First-principles data

PET-MAD-S 1.6 (machine-learned potential) gives Al5P3Sb2 (R3m) a lowest optical phonon at the zone centre (negative if imaginary) of 43.55 cm⁻¹.
GGA-PBEsol gives Pb4S3Se (R3m, No. 160) a lowest optical phonon at the zone centre (negative if imaginary) of 35.29 cm⁻¹, a mean electronic relative permittivity of 10.73 and a long-wavelength refractive index (mean over directions) of 3.275.
r²SCAN predicts that SnZn2SiN4 (I-4, No. 82) has a lowest optical phonon at the zone centre (negative if imaginary) of 162.1 cm⁻¹, a mean lattice thermal conductivity at 300 K of 40.53 W/(m K), a lattice thermal conductivity across the c axis at 300 K of 40.47 W/(m K), a lattice thermal conductivity along the c axis at 300 K of 40.64 W/(m K) and a mean lattice thermal conductivity at 300 K with a single isotope of each element of 44.45 W/(m K).
GGA-PBEsol gives GaCuBa (P-6m2, No. 187) a lowest optical phonon at the zone centre (negative if imaginary) of 92.44 cm⁻¹.
LDA gives NiMgP (P4/nmm, No. 129) a lowest optical phonon at the zone centre (negative if imaginary) of 142.8 cm⁻¹.
GGA-PBEsol predicts that Cd4MgS2Se3 (R3m, No. 160) (in the unit cell of MgZn4S2Se3) has a lowest optical phonon at the zone centre (negative if imaginary) of -31.29 cm⁻¹.
GGA-PBEsol gives B2PAs (P-4m2, No. 115) (shear strain of +1.5% between the [100] and [001] directions) a lowest optical phonon at the zone centre (negative if imaginary) of 245.3 cm⁻¹, a mean lattice thermal conductivity at 300 K of 401.1 W/(m K), a lattice thermal conductivity across the c axis at 300 K of 432.2 W/(m K), a lattice thermal conductivity along the c axis at 300 K of 338.9 W/(m K) and a mean lattice thermal conductivity at 300 K with a single isotope of each element of 431.2 W/(m K).
r²SCAN gives LuGe2NbO8 (I-4) a lowest optical phonon at the zone centre (negative if imaginary) of 146.1 cm⁻¹, a mean lattice thermal conductivity at 300 K of 7.387 W/(m K), a lattice thermal conductivity across the c axis at 300 K of 8.615 W/(m K), a lattice thermal conductivity along the c axis at 300 K of 4.930 W/(m K) and a mean lattice thermal conductivity at 300 K with a single isotope of each element of 7.431 W/(m K).
r²SCAN gives PbLi2Rb2O4 (C2/m, No. 12) a lowest optical phonon at the zone centre (negative if imaginary) of 58.79 cm⁻¹, a mean electronic relative permittivity of 3.727 and a long-wavelength refractive index (mean over directions) of 1.931.
GGA-PBEsol predicts that NiB (Pnma, No. 62) has a lowest optical phonon at the zone centre (negative if imaginary) of 178.5 cm⁻¹.
GGA-PBEsol gives Ga3BAs2Sb2 (Pmm2) a lowest optical phonon at the zone centre (negative if imaginary) of 48.65 cm⁻¹.
GGA-PBEsol predicts that CsNa2P (R-3m) has a lowest optical phonon at the zone centre (negative if imaginary) of 34.01 cm⁻¹.
r²SCAN predicts that Ta3Pd (Pm-3n) has a lowest optical phonon at the zone centre (negative if imaginary) of 81.71 cm⁻¹.
GGA-PBEsol gives LiMgGaO3 (Imm2) a lowest optical phonon at the zone centre (negative if imaginary) of 217.8 cm⁻¹, a mean electronic relative permittivity of 3.717 and a long-wavelength refractive index (mean over directions) of 1.928.
PET-OMat-S (machine-learned potential) gives Sn2LiNaBr6 (R3, No. 146) a lowest optical phonon at the zone centre (negative if imaginary) of 38.20 cm⁻¹.
HSE12s gives L12 TiAl3 (Pm-3m) a lowest optical phonon at the zone centre (negative if imaginary) of 272.1 cm⁻¹.
GGA-PBEsol gives Pt4GeSi (P4/mmm, No. 123) a lowest optical phonon at the zone centre (negative if imaginary) of 76.09 cm⁻¹.
r²SCAN gives GaIn3P3Sb (Cm, No. 8) a lowest optical phonon at the zone centre (negative if imaginary) of 39.88 cm⁻¹.
GGA-PBEsol gives Ga2Zn2Pt2Al (R-3m, No. 166) a lowest optical phonon at the zone centre (negative if imaginary) of 16.00 cm⁻¹.
GGA-PBEsol gives AlGaZnS2O2 (C2, No. 5) (-2% (001) biaxial strain) a lowest optical phonon at the zone centre (negative if imaginary) of 101.9 cm⁻¹.
GGA-PBEsol gives hexagonal ZnTe (P6_3mc, No. 186) a lowest optical phonon at the zone centre (negative if imaginary) of 42.27 cm⁻¹, a mean lattice thermal conductivity at 300 K of 17.59 W/(m K), a lattice thermal conductivity across the c axis at 300 K of 17.47 W/(m K), a lattice thermal conductivity along the c axis at 300 K of 17.82 W/(m K) and a mean lattice thermal conductivity at 300 K with a single isotope of each element of 18.23 W/(m K). When ZnTe (F-43m) is measured, the thermal conductivity is 18 W/(m K) (300 K). When ZnTe (cubic, F-43m) is measured, the thermal conductivity is 0.18 W/(cm K) (300 K).
GGA-PBEsol predicts that SnGe (P-3m1, No. 164) (P = 1 GPa) has a lowest optical phonon at the zone centre (negative if imaginary) of 30.30 cm⁻¹.
r2SCAN+D3(BJ) predicts that C2H6Zn (P2_1/c, No. 14) (P = 1.5 GPa) has a lowest optical phonon at the zone centre (negative if imaginary) of 63.30 cm⁻¹.
GGA-PBEsol gives AlMn (Pm-3m, No. 221) (+1.6% (110) biaxial strain) a lowest optical phonon at the zone centre (negative if imaginary) of 316.1 cm⁻¹.